Task: estimate the PBEsol result for ordered InP<sub>0.8</sub>Sb<sub>0.2</sub> in R3m.
Answer: energy of formation -0.14 eV per atom

Q: What does PBEsol give for a (10-10) slab of CrFeTe<sub>2</sub> in P-3m1 (3.5 Å film)?
A: The surface energy is 0.74 J/m².

Q: What does PET-MAD-S 1.6 (machine-learned potential) give for GeSi3 in Imm2?
A: The volume is 20.8 Å³ per atom.

Q: What does optB86b-vdW give for ReWMo<sub>2</sub>P<sub>4</sub>I<sub>4</sub> in Pm (remark: doubtful: the cell and its end members may not have kept one structure)?
A: The energy of mixing from WMoP2I2 and ReMoP2I2 in the Pmc21 structure is -1.497 meV/atom.

Task: estimate the r²SCAN result for the (010) surface of TiMo2 in Fmmm (9.1 Å film).
Answer: work function 4.58 eV

Q: What does revPBE+D3(BJ) give for ordered InSb<sub>0.75</sub>P<sub>0.25</sub> in P-43m (remark: doubtful)?
A: The transverse speed of sound in a polycrystal is 1.735 km/s and the elastic Debye temperature is 182.0 K.

Q: What does PBEsol give for nitrogen substituting for oxygen (site 2 of 3) in Mg<sub>3</sub>Zn<sub>2</sub>HgO<sub>6</sub> in C2 (1 in 18)?
A: The lattice constant a is 10.23 Å, the lattice constant b is 4.728 Å, the lattice constant c is 6.521 Å, the mean distance from the doped site to its 3 nearest neighbours is 2.023 Å and the change in volume per atom is 0.253 %.

Q: What does PBE+D3(BJ) give for a (100) slab of PbFCl-type BaFI (6.9 Å film) (remark: doubtful: it includes the strain energy of another functional's geometry)?
A: The surface energy is 0.48 J/m².

Measurements on bulk CdGeAs2 (I-42d) find a band gap of 0.54 eV (298 K).
Task: estimate the PBEsol result for a (110) slab of chalcopyrite cadmium germanium arsenide (4.2 Å film).
Answer: calculated smallest direct gap 0.982 eV

Q: What does PET-OMat-S (machine-learned potential) give for MnFe2Co in P4mm?
A: The lowest optical phonon at the zone centre (negative if imaginary) is 196.7 cm⁻¹.

Q: What does PBE give for the (010) surface of HfTiN in Cmmm (3.7 Å film) (remark: doubtful: it includes the strain energy of another functional's geometry)?
A: The surface energy is 2.52 J/m².

In experiments on MoTe2 (P63/mmc), the smallest direct gap is 1.06 eV (spectroscopic ellipsometry).
Task: estimate the LDA result for 2H-MoTe2 in P63/mmc.
Answer: calculated smallest direct gap 0.997 eV

Q: What does HSE06@PBE give for α-cristobalite-like CO2 in P41212?
A: The calculated smallest direct gap is 9.195 eV.

Task: estimate the vdW-DF-C09 result for a sheet of Hf2ZrSe6 in C2/m (2 layers).
Answer: ionization potential 5.61 eV

Experimentally, GaP (F-43m) has a volume of 20.24 Å³/atom (diffraction).
Task: estimate the CHGNet 0.3.0 (machine-learned potential) result for zinc-blende GaP in F-43m.
Answer: volume 20.8 Å³ per atom

Q: What does PBE give for a (110) surface slab of iron monoaluminide (FeAl) (about 8 Å thick)?
A: The density of states within about 0.2 eV of the Fermi level is 0.922 states/eV per atom, the spin polarisation near the Fermi level is -57.16 % and the largest spin moment on one atom is 2.015 μB.

Experimentally, SnO2 (P42/mnm) has an ionisation energy of 8.6 eV.
Task: estimate the HSE06 result for the (100) surface of rutile SnO2 in P42/mnm (12.1 Å film).
Answer: ionization potential 9.15 eV

Task: estimate the PBE result for the neutral carbon vacancy in TiVC<sub>2</sub> in R-3m (28-atom cell).
Answer: density of states within about 0.4 eV of the Fermi level 0.378 states/eV per atom

Q: What does PBEsol give for TiHfNbC3 in P3m1?
A: The density of states within about 0.4 eV of the Fermi level is 0.259 states/eV per atom.

Task: estimate the LDA result for a (11-20) slab of ScCdInO<sub>4</sub> in R3m (6.8 Å film).
Answer: calculated smallest direct gap 1.675 eV

As measured, SiO2 (phase not stated) has an electron affinity of 0.9 eV.
Task: estimate the PBEsol result for a (001) slab of cristobalite silica in P4<sub>1</sub>2<sub>1</sub>2 (7.0 Å film).
Answer: electron affinity 4.57 eV

Task: estimate the RPBE result for a (001) slab of marcasite iron ditelluride (11.5 Å film) (remark: doubtful: it includes the strain energy of another functional's geometry).
Answer: surface energy 1.03 J/m²

Task: estimate the PBE result for arsenic substituting for sulfur (next to 3 Hg and 1 Zn) in MgHgZn<sub>2</sub>S<sub>4</sub> in P3m1 (1 in 16).
Answer: substitution energy 1.44 eV

Q: What does PBEsol give for zinc substituting for aluminum (next to 8 Al, 1 Nb and 3 Ti) in TiNbAl<sub>6</sub> in C2/m (1 in 18)?
A: The substitution energy is 0.43 eV.

Task: estimate the PBEsol result for In<sub>2</sub>Al<sub>3</sub>P<sub>4</sub>As in R3m.
Answer: lowest optical phonon at the zone centre (negative if imaginary) 43.43 cm⁻¹

Task: estimate the rVV10 result for nitrogen substituting for sulfur (next to 3 Hf) in HfSnS<sub>2</sub>Se<sub>2</sub> in P3m1 (1 in 8) (remark: doubtful).
Answer: substitution energy 1.55 eV

Q: What does PBE give for the (010) surface of Li3Al2GaO6 in C2/m (12.8 Å film)?
A: The ionization potential is 5.96 eV.

Task: estimate the PBE result for Hf2Al3NbC6 in C2.
Answer: energy of formation -0.11 eV per atom

Task: estimate the PBE result for InGaScAlO6 in Cm.
Answer: mean distance from Al to its 4 nearest neighbours 1.815 Å and mean distance from Sc to its 4 nearest neighbours 2.108 Å

Q: What does HSE06@PBE give for a (001) slab of silver diphosphide (AgP<sub>2</sub>) in P2<sub>1</sub>/c (14.2 Å film) (remark: doubtful: the step to a band edge, which was taken from another method's bands, may not hold here)?
A: The calculated band gap is 0.50 eV.

Q: What does PET-OMat-S (machine-learned potential) give for the neutral nitrogen vacancy (site 1 of 3) in ordered Sc<sub>0.75</sub>In<sub>0.25</sub>N in Fmmm (32-atom cell, from the pure elements)?
A: The defect formation energy is 2.16 eV.

Q: What does LDA give for neutral tin on the tellurium site in PbSnTe<sub>2</sub> in R-3m (28-atom cell) (remark: doubtful)?
A: The net spin moment of the cell is 0.000 μB.